Calculated properties

[HSE06@PBE] double perovskite Rb2AgSbCl6: computed band gap = 2.14 eV
[PET-MAD-S 1.6 (machine-learned potential)] palladosilicide (dipalladium silicide), under uniaxial strain of +1.2% in the [1-100] direction: V/N = 14.2 Å^3/atom; vs experiment: unstrained Pd2Si (P-62m): volume 13.94 Å³/atom (diffraction)
[PET-MAD-S 1.6+D3(BJ) (machine-learned potential)] ordered InTe0.5Se0.25S0.25 in P3m1, +1.5% (0001) biaxial strain: V/N = 32.2 Å^3/atom
[PBEsol] ordered TiPtGe0.5Si0.5 in P-4m2, +1.5% (001) biaxial strain (remark: doubtful): direction-averaged optical dielectric constant = 18.84, long-wavelength index of refraction (isotropic average) = 4.341